First-principles data

formula  symmetry  system  theory  remark  result  experiment
BaCr₂As₂  I4/mmm  (101) surface, 3.8 Å film  DFT-PBEsol  not the ground state  N(E) within ~0.2 eV of EF 0.375 states/eV per atom; largest single-site spin moment (m_max) 3.241 μ_B  -
CuAl₇  Pmmm  -  DFT-PBEsol  -  unit cell dimension a 2.816 Å; lattice constant b 3.891 Å; lattice parameter c 11.30 Å; crystallographic density Dx 3.386 g cm⁻³; mean NN distance 2.737 Å; minimum interatomic distance 2.630 Å  -
Sc2BiO4Br  P4/mmm  -  optB88-vdW  -  calculated bandgap 2.26 eV  -
TiNbRu₂  Fm3̄m  (110) surface, 6.6 Å film  DFT-PBE  -  work function φ 4.50 eV  -
Cd4Zn2SSe5  P3m1  Au substituting for Zn (site 2 of 2), 1 in 6  DFT (LDA)  doubtful: it includes the strain energy of another functional's geometry  substitution energy E_sub 2.35 eV  -
PdNiSi₂  Pmm2  (110) surface, 6.8 Å film  DFT (LDA)  -  work function φ 5.05 eV  -
Au₂PbP₂  Cmcm  -  DFT-PBE  -  atomic volume 21.8 Å^3/atom  volume 20.64 Å³/atom (diffraction)
HgTe  F-43m  -  DFT-r2SCAN  -  atomic volume 35.5 Å^3/atom  volume 34.01 Å³/atom (diffraction)